Computed values

- PbMg2S3 (P-3m1, #164), (0001) biaxial strain, ε = +1%: PBEsol+D3(BJ) cell volume per atom 19.6 Å³/atom
- rutile SnO2, (100) biaxial strain, ε = +2%: HSE06 hybrid DFT lowest optical phonon frequency at Γ (imaginary shown as negative) 142.5 cm⁻¹
- In5AlP4As2 (P3m1): PBEsol+SOC (remark: doubtful: it includes the strain energy of another functional's geometry) enthalpy of formation -0.23 eV atom⁻¹
- ordered W0.125Mo0.875 (Cmmm, #65): DFT-LDA DOS near EF (about ±0.2 eV) 0.560 states/eV per atom
- GaPtTa (F-43m, #216), [110] axis strained uniaxially by -1%: r2SCAN meta-GGA E(ε) − E(0) 1.249 meV atom⁻¹, uniaxial stress σ (positive in tension) -2.141 GPa
- Ga2Se2Te (I4_1md, #109), (110) biaxial strain, ε = -3%: PET-MAD-S 1.6 (machine-learned potential) E(ε) − E(0) 8.219 meV atom⁻¹, direction-averaged in-plane stress σip (positive for tension) -1.574 GPa
- InS (Pnnm, #58): r2SCAN+rVV10 cell volume per atom 23.7 Å³/atom; vs measured: volume = 23.29 Å³/atom (diffraction)
- Zn2Pt4HfMg (P4/mmm, #123): HISS computed band gap 0.00 eV